Q: What does r2SCAN meta-GGA give for FeTi4S8 [C2/m]?
A: The highest magnetic moment on any atom is 3.16 Bohr magnetons, the magnetization is 0.12 T, the magnitude of the spin polarisation P at the Fermi energy is 54 % and the magnetic energy difference ΔE = E_other − E_FM (lowest-energy other order) is 6 meV per magnetic atom.

Task: estimate the r2SCAN meta-GGA result for Eu2Ge3Zn [P63/mmc] (remark: the magnetic order is undecided).
Answer: highest magnetic moment on any atom 6.80 Bohr magnetons, magnetization 0.00 T, magnitude of the spin polarisation P at the Fermi energy 0.00 % and magnetic energy difference ΔE = E_other − E_FM (lowest-energy other order) -1 meV per magnetic atom

Q: What does r2SCAN meta-GGA give for Hf2Fe7 [C2/m]?
A: The highest magnetic moment on any atom is 2.71 Bohr magnetons, the magnetization is 1.48 T, the magnitude of the spin polarisation P at the Fermi energy is 14 % and the magnetic energy difference ΔE = E_other − E_FM (lowest-energy other order) is 79 meV per magnetic atom.

Q: What does r2SCAN meta-GGA give for double perovskite Ca2NiO6W?
A: The highest magnetic moment on any atom is 1.64 Bohr magnetons, the magnetization is 0.00 T and the magnetic energy difference ΔE = E_other − E_FM (lowest-energy other order) is -20 meV per magnetic atom.
When it is measured, the ordered moment is 1.94 μB (for Ni, 10 K, neutron powder diffraction).

Task: estimate the HSE06 hybrid DFT result for V2SiO4 [Fd-3m].
Answer: highest magnetic moment on any atom 2.14 Bohr magnetons, magnetization 0.00 T and magnetic energy difference ΔE = E_other − E_FM (lowest-energy other order) -366 meV per magnetic atom

Task: estimate the r2SCAN meta-GGA result for DyFe6GaGe5 [P-6m2] (remark: 4f moments left out).
Answer: highest magnetic moment on any atom 2.58 Bohr magnetons, magnetization 0.00 T, magnitude of the spin polarisation P at the Fermi energy 0.00 % and magnetic energy difference ΔE = E_other − E_FM (lowest-energy other order) -21 meV per magnetic atom

Task: estimate the r2SCAN meta-GGA result for AlCa2NiO5 [Ima2].
Answer: highest magnetic moment on any atom 1.01 Bohr magnetons, magnetization 0.11 T, magnitude of the spin polarisation P at the Fermi energy 100 % and magnetic energy difference ΔE = E_other − E_FM (lowest-energy other order) 14 meV per magnetic atom

Q: What does r2SCAN meta-GGA give for Ba2CdO6Ru [C2/m]?
A: The highest magnetic moment on any atom is 1.08 Bohr magnetons, the magnetization is 0.16 T, the magnitude of the spin polarisation P at the Fermi energy is 100 % and the magnetic energy difference ΔE = E_other − E_FM (lowest-energy other order) is 9 meV per magnetic atom.